Q: What does LDA give for ordered GaP0.25As0.25Sb0.5 in #156?
A: The calculated Eg is 0.0 eV.

Task: estimate the mBJ result for ordered Cd0.5Zn0.5Te in #160.
Answer: calculated Eg 1.8 eV

Task: estimate the r²SCAN result for Ni1 Pt1 Si1 in #194 (at 10 GPa).
Answer: calculated Eg 0.0 eV
As measured, Ni1 Pt1 Si1 (P-62m) at ambient pressure has a band gap of 0 eV (metallic, no gap).

Task: estimate the HSE06@PBE result for N2 Si1 Zn1 in #160.
Answer: calculated Eg 2.2 eV

Q: What does GGA-PBE give for Mo1 Nb1 Ru2 in #123?
A: The calculated Eg is 0.0 eV.

Task: estimate the PBE+D3(BJ) result for Mo3 S4 Se4 V1 in #156 (+1% biaxial strain in the (0001) plane).
Answer: calculated Eg 0.0 eV

Task: estimate the GGA-PBEsol result for Ge6 Ir7 Ti4 in #229 (on the lattice of Ti4Co7Ge6).
Answer: calculated Eg 0.0 eV

Q: What does GGA-PBE give for ordered In0.5Al0.5BN2 in #6 (+3% biaxial strain in the (010) plane)?
A: The calculated Eg is 0.2 eV.

Q: What does revPBE give for N2 V1 Zr1 in #123 (at 2.5 GPa)?
A: The calculated Eg is 0.0 eV.

Q: What does r²SCAN give for Hf1 O1 S3 Zr1 in #74 (Imm2 order with 36% unlike pairs)?
A: The calculated Eg is 0.4 eV.

Q: What does GGA-PBEsol give for Cu3 Fe1 in #123 (+2.4% biaxial strain in the (001) plane, other dimensions held)?
A: The calculated Eg is 0.0 eV.

Task: estimate the GGA-PBE result for Ge1 O4 Zr1 in #14.
Answer: calculated Eg 2.4 eV

Q: What does MS2 give for F2 Hf1 Te1 in #123?
A: The calculated Eg is 0.2 eV.

Task: estimate the GGA-PBEsol result for C2 Ta1 Ti1 in #10 (+1.5% uniaxial strain along [001]).
Answer: calculated Eg 0.0 eV

Task: estimate the GGA-PBEsol result for ordered W0.5Mo1.5N in #44 (-1.5% biaxial strain in the (001) plane).
Answer: calculated Eg 0.0 eV

Q: What does r²SCAN give for As1 Cs2 Se1 Y1 in #187 (+2% biaxial strain in the (0001) plane)?
A: The calculated Eg is 0.3 eV.